With HSE06+D3(BJ), we obtain for VTe2 in No. 160 a cell volume per atom of 23.4 A^3/atom. In the lab, VTe2 (C2/m) shows a volume of 24.47 Å³/atom (diffraction).
Calculations on half-Heusler ZrRuTe (+2.4% uniaxial strain along [111]) with DFT-PBEsol yield a cell volume per atom of 20.6 A^3/atom.
With DFT (LDA), we obtain for V3Cu in No. 223 (remark: doubtful) a cell volume per atom of 12.2 A^3/atom.
With DFT-HSE06, we obtain for CaMg2NSb in No. 123 a cell volume per atom of 18.5 A^3/atom.
With PET-OMat-S (machine-learned potential), we obtain for ordered Mg0.75Zn0.25O in No. 12 (at 6 GPa) a cell volume per atom of 9.4 A^3/atom.
Calculations on ZnLa2N2 in No. 139 with DFT-PBEsol yield a cell volume per atom of 17.5 A^3/atom.
With BEEF-vdW, we obtain for Ti4MoRu3 in No. 123 a cell volume per atom of 15.0 A^3/atom.
Calculations on Sr3VPO8 in No. 160 with DFT-HSE06 yield a cell volume per atom of 13.5 A^3/atom.
Calculations on vacancy-ordered double perovskite Rb2SnCl6 in Fm-3m (+2% uniaxial strain along [001]) with DFT-PBEsol yield a cell volume per atom of 28.9 A^3/atom. When unstrained Rb2SnCl6 (Fm-3m) is measured, the volume is 28.94 Å³/atom (diffraction).
Calculations on In2S2Se in No. 166 with vdW-DF-cx yield a cell volume per atom of 23.2 A^3/atom.
Calculations on CuMnAs in P4/nmm (-2% biaxial strain in the (001) plane) with DFT-r2SCAN (remark: not the ground state; doubtful: it relaxed to a cell whose proportions differ from the given one's by over 8%) yield a cell volume per atom of 15.0 A^3/atom.
With r2SCAN+SOC, we obtain for In5N2P2As in No. 160 a cell volume per atom of 21.9 A^3/atom.
With vdW-DF2, we obtain for ZnN2F2 in C2/m (at 1 GPa) a cell volume per atom of 14.2 A^3/atom.
With r2SCAN+rVV10, we obtain for CaYCuZn in No. 216 a cell volume per atom of 21.9 A^3/atom.
With DFT-HSE06, we obtain for LaY3C8 in No. 71 a cell volume per atom of 14.6 A^3/atom.
Calculations on KYTe2 in No. 166 with r2SCAN+rVV10 yield a cell volume per atom of 35.0 A^3/atom.
Calculations on Ag2CoBr4 in I-42m with SevenNet-0 (machine-learned potential) yield a cell volume per atom of 32.8 A^3/atom.
With MS1, we obtain for ordered W0.4Mo0.6 in No. 166 a cell volume per atom of 15.6 A^3/atom.
Calculations on ordered SrSn2Sb1.5As0.5 in No. 8 with DFT-PBEsol yield a cell volume per atom of 30.4 A^3/atom.
Calculations on ScAl2Si in No. 139 with DFT-HSE06 yield a cell volume per atom of 16.7 A^3/atom.
With PET-MAD-S 1.6+D3(BJ) (machine-learned potential), we obtain for AlBNP in P3m1 (at 15 GPa) a cell volume per atom of 10.5 A^3/atom.
Calculations on HfTaC2 in No. 123 with DFT (LDA) yield a cell volume per atom of 11.2 A^3/atom.
With DFT-r2SCAN, we obtain for TiTaAuC in No. 160 a cell volume per atom of 14.3 A^3/atom.
With BLYP, we obtain for Nb2O5 in No. 12 (remark: doubtful: a label or description may not fit the structure that was computed) a cell volume per atom of 18.7 A^3/atom. Measurements on it find a volume of 14.64 Å³/atom (diffraction).